Cu(BF4)F (Pnma, No. 62) by r2SCAN+U+rVV10 (remark: without LO-TO splitting) → highest optical phonon frequency at Γ 1109 cm-1
Ti6Os5Zn (P4/mmm, No. 123) by GGA-PBEsol → mass density 12.51 g/cm3, D(EF) 0.23 per eV per atom
ScGeSbTe4 (Pnma, No. 62) by HSE → calculated energy gap 0.53 eV
Rh3Ge2 (P-3m1, No. 164) by GGA-PBEsol → K0 202 GPa
CuBe4O5 (P-4m2) by r2SCAN+U → shear modulus 83 GPa, modulus of elasticity 220 GPa
Zr7TaN8 (Fm-3m, No. 225) by anisotropic Eliashberg theory in PBEsol → Tc obtained by solving the anisotropic Eliashberg equations 11.6 K
CaNbN2 (R-3m, No. 166) by r²SCAN → avg. imaginary dielectric constant from band-to-band transitions (800–2500 nm) 2.1, mean absorption cross section per unit volume of a small sphere in water at wavelengths from 700 to 1350 nm 18.6 μm² per μm³, mean absorption cross section per unit volume of a small sphere in water at wavelengths from 400 to 700 nm 14.5 μm² per μm³
BaSr8La3O12 (P4/mmm, No. 123) by r²SCAN → volume 17.4 Å^3/atom
K6AlAs2 (Ibam) by r²SCAN → volume 48.7 Å^3/atom
lutetium tritelluride (Cmcm, No. 63) by r2SCAN+D4 → mass density 7.90 g/cm3, energy above the convex hull of competing phases 44 meV atom⁻¹, D(EF) 0.20 per eV per atom
KAu5 (P6/mmm) by r²SCAN → volume 21.4 Å^3/atom [experimental value: volume = 20.75 Å³/atom (diffraction)]
Cu5Co3GaAlO10 (R3m, No. 160) by r2SCAN+U → net magnetic moment μ 0.00 μ_B/atom
Ba3Mo4O12 (Im-3m) by r2SCAN+rVV10 → shear modulus 118 GPa, modulus of elasticity 294 GPa
GeN2S2O8F6 (P21/c) by BSE on r2SCAN → linear dichroism in N K-edge XAS 19.61 Mb, BSE depth of the lowest-energy N K-edge XAS peak below the CBM 7.0 eV
GeVO4F (P21/m) by DD-r2SCANH with spin-orbit coupling → offset of the lowest direct gap above the band gap computed with DD-r²SCANH 0.12 eV
Er3Al5O12 (Ia-3d) by PBE0 (remark: 4f levels left out) → calculated energy gap 7.22 eV